First-principles data

Q: What does r²SCAN+rVV10 give for monoclinic Sr$_2$GeSe$_4$ (P2$_1$/m, No. 11)?
A: The calculated band gap is 1.74 eV.
In experiments on Sr2GeSe4 (Ama2), the band gap is 2.0 eV (optical).